How well do first-principles methods describe PbVO3 (P4mm)?

Highest zone-center phonon (calculated without LO-TO splitting)
- calculated, MACE-MPA-0 (machine-learned potential): 887.7 cm⁻¹
- calculated, r²SCAN+U: 890 cm⁻¹
- calculated, DFT-r2SCAN: 892 cm⁻¹
- calculated, DFT-PBEsol: 822.7 cm⁻¹
- expt.: 876 cm⁻¹ (powder, unpolarized Raman)
- expt.: 874 cm⁻¹ (single crystal, polarized Raman at room temperature)

Néel temperature
- calculated, r²SCAN+U: 26 K
- expt.: 45 K (ceramic)
- expt.: 43 K (tetragonal perovskite, two-dimensional antiferromagnetic order)

Volume
- calculated, r²SCAN+U+rVV10: 13.22 Å³/atom
- calculated, DFT-PBE: 14.49 Å³/atom
- calculated, MACE-MPA-0 (machine-learned potential): 14.91 Å³/atom
- calculated, DFT-HSE06: 14.09 Å³/atom
- calculated, DFT-PBEsol: 13.28 Å³/atom
- calculated, r²SCANh: 13.62 Å³/atom
- calculated, r²SCAN+rVV10: 13.19 Å³/atom
- calculated, DFT-r2SCAN: 13.67 Å³/atom
- calculated, r²SCAN+U: 13.7 Å³/atom
- calculated, PET-OMat-S (machine-learned potential): 14.55 Å³/atom
- calculated, rev-vdW-DF2: 13.5 Å³/atom
- expt.: 13.49 Å³/atom (293 K, diffraction)
- expt.: 13.45 Å³/atom (90 K, diffraction)
- expt.: 13.53 Å³/atom (300 K, diffraction)